DFT results

[r2SCAN+rVV10] Y3NTe3 (P2_1/c): formation energy from the elements = -1.8 eV atom⁻¹
[r2SCAN] Ca5Si2N6 (C2/c): formation energy from the elements = -1.3 eV atom⁻¹
[r2SCAN] MgBeSi2As4 (I-4): formation energy from the elements = -0.3 eV atom⁻¹
[r2SCAN+U] Sr2CoSi2O7 (C2/c): formation energy from the elements = -3.0 eV atom⁻¹
[r2SCAN] VNiAs (Pnma): formation energy from the elements = -0.5 eV atom⁻¹
[r2SCAN] dicesium cerium hexachloride (Cs2CeCl6) (Fm-3m): formation energy from the elements = -2.4 eV atom⁻¹; vs lab value: Cs2CeCl6 (phase not stated): formation enthalpy = -1974.1 kJ/mol (298 K)
[r2SCAN] cubic ruthenium diselenide: formation energy from the elements = -0.5 eV atom⁻¹; vs lab value: formation enthalpy = -38.6 kcal/mol (298 K)
[r2SCAN+U] CaCuO2 (Cmmm): formation energy from the elements = -2.0 eV atom⁻¹
[r2SCAN] Zr2Co5AlB2 (P4/mbm): formation energy from the elements = -0.5 eV atom⁻¹
[r2SCAN] molybdic anhydride (MoO3) (R3m): formation energy from the elements = -2.1 eV atom⁻¹; vs lab value: MoO3 (Pnma): formation enthalpy = -180 kcal/mol, or -1.95 eV/atom
[r2SCAN] Nd5Ru19P12 (P-62m): formation energy from the elements = -0.9 eV atom⁻¹
[r2SCAN] L12 TaIr3: formation energy from the elements = -0.8 eV atom⁻¹
[r2SCAN] ZnMnSe2 (R3m): formation energy from the elements = -0.9 eV atom⁻¹
[r2SCAN+U] YVO3 (Pnma): formation energy from the elements = -3.3 eV atom⁻¹
[r2SCAN] Ca2CuGe2 (C2/m): formation energy from the elements = -0.6 eV atom⁻¹
[r2SCAN] Ca3Ta5O15 (P4/mbm): formation energy from the elements = -3.2 eV atom⁻¹
[HSE06] ramsdellite titanium(IV) oxide (Pnma): formation energy from the elements = -3.1 eV atom⁻¹; vs lab value: TiO2 (tetragonal): formation enthalpy = -945.4 kJ/mol (298 K)
[r2SCAN] HfWTc2 (Fm-3m): formation energy from the elements = -0.4 eV atom⁻¹
[r2SCAN+U] LaMoO3 (Pnma): formation energy from the elements = -3.0 eV atom⁻¹
[r2SCAN] YScSi2O7 (C2): formation energy from the elements = -3.5 eV atom⁻¹
[r2SCAN+rVV10] Cs2GeCl6 (Fm-3m): formation energy from the elements = -1.7 eV atom⁻¹; vs lab value: formation enthalpy = -1451 kJ/mol (single crystal, 298 K)
[r2SCAN] BaPt5Ge2 (Immm): formation energy from the elements = -0.6 eV atom⁻¹
[OFR2] FeBe3 (Pm-3m): formation energy from the elements = -0.2 eV atom⁻¹
[r2SCAN] MnNi4 (I4/m): formation energy from the elements = -0.1 eV atom⁻¹
[r2SCAN+rVV10] ordered MgSe0.8S0.2 (Immm): formation energy from the elements = -1.5 eV atom⁻¹
[r2SCAN] L10 CuAu (P4/mmm): formation energy from the elements = -0.1 eV atom⁻¹; vs lab value: formation enthalpy = -18 kJ/mol (at 320 K, by liquid tin solution calorimetry)
[r2SCAN] B2 zirconium cobalt, no spin: formation energy from the elements = -0.1 eV atom⁻¹; vs lab value: ZrCo (Pm-3m): formation enthalpy = -71.6 kJ/mol (298 K, direct synthesis calorimetry)
[r2SCAN+rVV10] K2GeAs2 (Ibam): formation energy from the elements = -0.5 eV atom⁻¹
[r2SCAN] NpPuB4 (P6/mmm): formation energy from the elements = -0.5 eV atom⁻¹
[r2SCAN] Ni3Cu2Ga (Cmmm): formation energy from the elements = -0.1 eV atom⁻¹
[r2SCAN] MnGaB (Cmcm): formation energy from the elements = -0.2 eV atom⁻¹
[r2SCAN] Mn7PdN2 (P4/mmm): formation energy from the elements = -0.4 eV atom⁻¹